Crystal	Space group	Case	Method	Remark	Result	measured
AlTaO4	Cmc21	-	r²SCAN	doubtful	hole eff. mass (directional harmonic avg.) 1.318 m0	-
CaC2-type strontium carbide	-	+3% uniaxial strain along [001]	PBE	-	cell volume per atom 19.6 Å^3/atom	unstrained SrC2 (I4/mmm): volume 19.09 Å³/atom (diffraction)
Al3Ni2	R-3m	+2% uniaxial strain along [0001]	PBE	-	density of states within about 0.2 eV of the Fermi energy 0.653 states/eV per atom; elastic strain energy 2.553 meV/atom; uniaxial tensile stress (negative in compression) 2.434 GPa	-
rhodium (Rh)	Fm-3m	-	PBE	-	density of states within about 0.2 eV of the Fermi energy 1.374 states/eV per atom; ⟨vF⟩ 5.885 10⁵ m/s; G_Hill 155.0 GPa; Hill-averaged Young's modulus 387.8 GPa; stiffness matrix element C11 416.3 GPa; stiffness matrix element C12 180.9 GPa	shear modulus 147 GPa (fcc), Young's modulus 378.93 GPa (A1), C11 413 GPa (single crystal), C12 194 GPa (single crystal)
ordered Sc0.2Ga0.4Al0.4N	C2/m	-	PET-OMat-S (machine-learned potential)	without LO-TO splitting	highest optical phonon frequency at Γ 676 1/cm	-
TaTi3Si4	Pmmm	at 3 GPa	r²SCAN	-	density of states within about 0.2 eV of the Fermi energy 0.532 states/eV per atom	-
tantalum disulfide (TaS2)	R-3m	-	optB88-vdW	-	cell volume per atom 20.0 Å^3/atom	TaS2 (Fmm2): volume 35.06 Å³/atom (diffraction)
Cr3Fe3Ga2	Amm2	-	SevenNet-l3i5 (machine-learned potential)	doubtful: it relaxed to a cell whose proportions differ from the given one's by over 8%; without LO-TO splitting	highest optical phonon frequency at Γ 296 1/cm	-